Computed values

B1 NSc by GGA-PBEsol -> bulk modulus 214 GPa; vs measured: bulk modulus = 221 GPa (powder, synchrotron XRD in a diamond anvil cell to 53.9 GPa)
rock-salt AsSc (Fm-3m) by PET-OMAD-S (machine-learned potential) -> bulk modulus 89 GPa
NaTl-type LiZn (Fd-3m) by optB86b-vdW -> bulk modulus 44 GPa
rock-salt CdTe (Fm-3m) by GGA-PBEsol -> bulk modulus 57 GPa; vs measured: bulk modulus = 68.7 GPa (6-coordinate, high-pressure phase)
α-GeTe by PET-OMAD-S (machine-learned potential) -> bulk modulus 40 GPa; vs measured: bulk modulus = 49.9 GPa
AlAsBN (R3m) by PET-OMAD-S (machine-learned potential) -> bulk modulus 147 GPa
NiCoSi2 (P4/mmm) by GGA-PBEsol -> bulk modulus 216 GPa
Li2O (Fm-3m) by GGA-PBEsol -> bulk modulus 83 GPa; vs measured: bulk modulus = 82 GPa (300 K, from elastic constants by inelastic neutron scattering)
BeZnS2 (P-4m2), +1% uniaxial strain along [100] by GGA-PBEsol -> bulk modulus 87 GPa
Ca2AsCl (R-3m) by GGA-PBEsol -> bulk modulus 36 GPa
B2GaN2P (I-4m2), +1.2% isotropic strain within the (001) plane by GGA-PBEsol -> bulk modulus 201 GPa
Cd2HgSe3 (I-4m2) by GGA-PBEsol -> bulk modulus 52 GPa